DFT results

compound	space group	case	method	remark	result	measured
TaVO5	Pmc2_1, No. 26	+4.5% (001) biaxial strain	PBEsol	doubtful	hole conductivity effective mass (directional harmonic mean) 5.147 m₀	-
alpha-Bi2O3	P21/c	-	r2SCAN	-	hole conductivity effective mass (directional harmonic mean) 1.174 m₀	-
C13H10N4Te5	C2, No. 5	+0.75% (010) biaxial strain	rVV10	-	hole conductivity effective mass (directional harmonic mean) 1.101 m₀; E(ε) − E(0) 0.174 meV atom⁻¹; ⟨σ_∥⟩ (tension positive) 0.238 GPa	-
aluminum nitride	-	-	PBEsol	-	hole conductivity effective mass (directional harmonic mean) 0.679 m₀	-
C2HCl5	Pnma, No. 62	at 2 GPa	r2SCAN+D3(BJ)	-	hole conductivity effective mass (directional harmonic mean) 2.556 m₀	-
KBrI6	R-3m, No. 166	-	r2SCAN	doubtful: it relaxed to a cell whose proportions differ from the given one's by over 8%	hole conductivity effective mass (directional harmonic mean) 2.119 m₀; median optical excitation energy 3.236 eV	-
C12H12N2Te2	P-1, No. 2	at 8 GPa	LDA	-	hole conductivity effective mass (directional harmonic mean) 0.695 m₀	-
thallium(I) oxide	R-3m, No. 166	-	r2SCAN+D3(BJ)	doubtful	hole conductivity effective mass (directional harmonic mean) 0.450 m₀	-
ordered Zr0.5Ti0.5O2	Pmmm, No. 47	+2.4% uniaxial strain parallel to [010]	PBEsol	-	hole conductivity effective mass (directional harmonic mean) 2.640 m₀; E(ε) − E(0) 7.285 meV atom⁻¹; stress along the uniaxial loading direction (positive for tension) 8.582 GPa	-
nickel carbonate	R-3c, No. 167	-	r2SCAN	not the ground state	hole conductivity effective mass (directional harmonic mean) 1.719 m₀; highest spin moment of any atom 1.704 μB	ordered moment = 1.9 μB (for Ni, at 4.5 K, by neutron diffraction, on a powder)
MgLu2O4	Cmce, No. 64	-	mBEEF	doubtful	hole conductivity effective mass (directional harmonic mean) 2.086 m₀	-
C10H14N4NiO10	P-1	-	HSEsol	doubtful	hole conductivity effective mass (directional harmonic mean) 3.707 m₀	-